{"formula": "yttrium manganese cobalt oxide (Y₂MnCoO₆)", "sg": "P6̄m2", "case": "(112̄0) biaxial strain, ε = -2%", "xc": "PBEsol", "remark": "not the ground state", "c lattice constant [Å]": 11.05}
{"formula": "hafnium zirconium oxide (Hf₃ZrO₈)", "sg": "P4̄2m", "case": "(001) biaxial strain, ε = +0.5%", "xc": "PET-MAD-S 1.6 (machine-learned potential)", "E(ε) − E(0) [meV atom⁻¹]": 0.991, "average in-plane normal stress (+ tensile, − compressive) [GPa]": 2.888}
{"formula": "hafnium oxide (HfO₂)", "sg": "Pbcn", "xc": "PBE", "remark": "doubtful", "reciprocal of the direction-averaged inverse hole effective mass [m_0]": 2.700}
{"formula": "zirconium molybdenum nitride (ZrMoN₂)", "sg": "R3̄m", "xc": "PBEsol", "average volume per atom [Å³/atom]": 10.7}
{"formula": "TaWCO", "sg": "P3m1", "case": "in the TaWCN lattice", "xc": "PBE", "average nearest-neighbor distance ⟨dNN⟩ [Å]": 1.991, "⟨d⟩ from the O site to its 4 NNs [Å]": 2.166}
{"formula": "BiAlPAs", "sg": "P3m1", "xc": "SevenNet-0 (machine-learned potential)", "formation enthalpy [eV atom⁻¹]": -0.18}
{"formula": "beta-SrSi₂", "sg": "I4₁/amd", "xc": "PBE", "density ρ [g/cm^3]": 3.465, "average nearest-neighbor distance ⟨dNN⟩ [Å]": 2.624, "lattice parameter a [Å]": 4.460, "c lattice constant [Å]": 13.86, "average first-shell bond length around the Si site [Å]": 2.335, "lab value": "density = 3.51 g/cm³ (α-ThSi2 type, high-pressure high-temperature synthesised form, X-ray diffraction), a = 4.429, c = 13.842 Å (diffraction)"}
{"formula": "Ge3Si", "sg": "P3m1", "case": "-1.5% biaxial strain in the (0001) plane", "xc": "PBEsol", "average volume per atom [Å³/atom]": 21.6}
{"formula": "Ge₃Si₃N₈", "sg": "R3", "case": "under biaxial strain of +2.25% in the (0001) plane, other dimensions fixed", "xc": "PBE", "E(ε) − E(0) [meV atom⁻¹]": 17.45, "average in-plane normal stress (+ tensile, − compressive) [GPa]": 11.27}
{"formula": "wurtzite GaAs", "xc": "PBEsol", "average volume per atom [Å³/atom]": 22.7, "lab value": "GaAs (F-43m): volume = 22.59 Å³/atom (diffraction)"}
{"formula": "intermetallic Ni₃Fe", "sg": "Pmmn", "case": "under biaxial strain of +3% in the (001) plane, other dimensions fixed", "xc": "PBE", "average nearest-neighbor distance ⟨dNN⟩ [Å]": 2.523, "min. Ni–1NN distance [Å]": 2.522, "longest center-to-vertex distance in the Ni coordination polyhedron [Å]": 2.612}
{"formula": "In3P2Sb", "sg": "P3m1", "xc": "PBE+D3", "calculated band gap Eg [eV]": 0.00}